Calculated properties

crystal, symmetry, system, functional, remark, cell volume per atom [Å^3/atom], expt.
In2ZrTiF10, "C2/m, No. 12", -, GGA-PBEsol, -, 19, -
Nb5C4N, "R-3m, No. 166", -, r²SCAN, -, 11, -
Li5MnPt6, Immm, no spin, GGA-PBEsol, -, 13, -
SnGe3S2TeSe, "Cm, No. 8", -, MACE-MPA-0 (machine-learned potential), -, 25, -
Ag2WBr6, "R-3, No. 148", -, r²SCAN+rVV10, -, 27, -
chrysene (C18H12), -, under 1.5 GPa pressure, PET-OMAD-S+D3(BJ) (machine-learned potential), -, 8, "C18H12 (C2/c) at ambient pressure: volume 9.49 Å³/atom (125 K, diffraction)"
Ta4Mo3, "C2/m, No. 12", under biaxial strain of -1% in the (001) plane, GGA-PBEsol, -, 16, -
CdZn4Se4Te, "R3m, No. 160", under biaxial strain of -1% in the (0001) plane, BEEF-vdW, -, 26, -
In3BiTe4, "I4/mmm, No. 139", -, PET-MAD-S 1.6 (machine-learned potential), -, 32, -
Pt3Ni3GeSi5, P4mm, -, HSE, -, 13, -
Fe2Ni12AlGa, I4/mmm, -, PET-OMat-S (machine-learned potential), -, 11, -
Zr2Co2Ag, "P4/mbm, No. 127", -, r²SCAN+rVV10, -, 16, -
MnSn, "C2/m, No. 12", -, MACE-MPA-0 (machine-learned potential), -, 19, -
Hf3Fe4Sn, R-3m, -, HSE, -, 15, -
Ba2CaRuS6, "I4/m, No. 87", -, MACE-MPA-0 (machine-learned potential), -, 25, -
hexagonal TeSb2, "P-3m1, No. 164", under 1 GPa pressure, r²SCAN+D3(BJ), -, 31, -
Mn2AlGa, "P4/mmm, No. 123", -, DFT-LDA, -, 12, -
Hf3Pt2PdAl3, "P-62m, No. 189", -, HSE, -, 17, -
CrAl3, "I4/mmm, No. 139", -, MACE-MPA-0 (machine-learned potential), not the ground state, 15, -
MnP-type VS, -, uniaxial [100] strain of +1.6%, r²SCAN, -, 14, unstrained VS (Pnma): volume 14.11 Å³/atom (diffraction)
Ca2Ta2Ni11Pd, "I4/mmm, No. 139", -, SevenNet-0 (machine-learned potential), -, 14, -
Fe2In3, "P-3m1, No. 164", -, r²SCAN, -, 19, -
Ca2CdPBi, "Cmc21, No. 36", -, r²SCAN, -, 27, -
Nb2AlMo, "Fm-3m, No. 225", -, MS1, -, 17, -
ZrRhPdAg, "Pmmm, No. 47", -, GGA-PBEsol, -, 16, -
Rh4Sb4SeS3, "R3, No. 146", under biaxial strain of +1.5% in the (0001) plane, r²SCAN, -, 19, -
Pd4Al3Ga3, "Pc, No. 7", -, r²SCAN, -, 16, -
Nb5W2, "I4/mmm, No. 139", -, GGA-PBEsol, -, 17, -
MgLaIrGe2, I-4m2, -, GGA-PBEsol, -, 19, -
Hf5Al3, "I4/mcm, No. 140", -, GGA-PBEsol, -, 19, -
Pb4CdS2Se3, "R3m, No. 160", under 2 GPa pressure, r²SCAN, -, 26, -
Eu2CuAu3Sn4, "C222, No. 21", -, GGA-PBEsol, -, 23, -